{"formula": "cubic Ba2P", "sg": "Fd-3m", "case": "(001) surface, 13.1 Å thick layer", "xc": "LDA", "theoretical bandgap [eV]": 0.00}
{"formula": "orthorhombic V5Mn6Ge", "sg": "Cmmm", "case": "(010) surface, 18.1 Å thick layer", "xc": "r2SCAN", "remark": "doubtful", "mean nearest-neighbor separation [Å]": 2.576, "separation of the film's two opposite outermost atomic planes [Å]": 17.20, "separation of the closest pair of atoms [Å]": 2.546}
{"formula": "Mo2RuNi", "case": "(100)-oriented slab, approximately 8 Å in thickness, {110}-oriented in the parent tetragonal frame, silver in place of the outermost nickel", "xc": "PBEsol", "vacuum work function [eV]": 4.58}
{"formula": "orthorhombic AgTaS3", "sg": "Cmcm", "xc": "r2SCAN", "a-axis length [Å]": 3.388, "unit-cell edge length b [Å]": 14.13, "unit cell dimension c [Å]": 7.780, "ρ_calc [g cm⁻³]": 6.865, "mean nearest-neighbor separation [Å]": 2.492, "mean bond length at the Ag site for 2-fold coordination [Å]": 2.433, "experiment": "a = 3.376, b = 14.061, c = 7.749 Å (diffraction, on the paper's own axes); AgTaS3 (phase not stated): density = 6.82 g/cm³ (orthorhombic, layered)"}
{"formula": "monoclinic Pd2In", "sg": "C2/m", "case": "(110) surface, 11.1 Å thick layer", "xc": "BLYP", "vacuum work function [eV]": 3.90}
{"formula": "monoclinic Be2ZnSe3", "sg": "Cc", "case": "(010) surface, 5.6 Å thick layer", "xc": "LDA", "remark": "doubtful: it includes the strain energy of another functional's geometry", "γ_surf [J m⁻²]": 0.80}
{"formula": "KAcSeTe", "sg": "R3m", "case": "(11-20) surface, 7.0 Å film", "xc": "r2SCAN", "theoretical bandgap [eV]": 1.87}
{"formula": "hexagonal Nb4AuSiC2", "sg": "P-6m2", "case": "neutral point defect Va_{C}, 32-atom supercell", "xc": "r2SCAN-L", "average DOS within approximately ±0.4 eV of the Fermi level [states/eV per atom]": 0.549}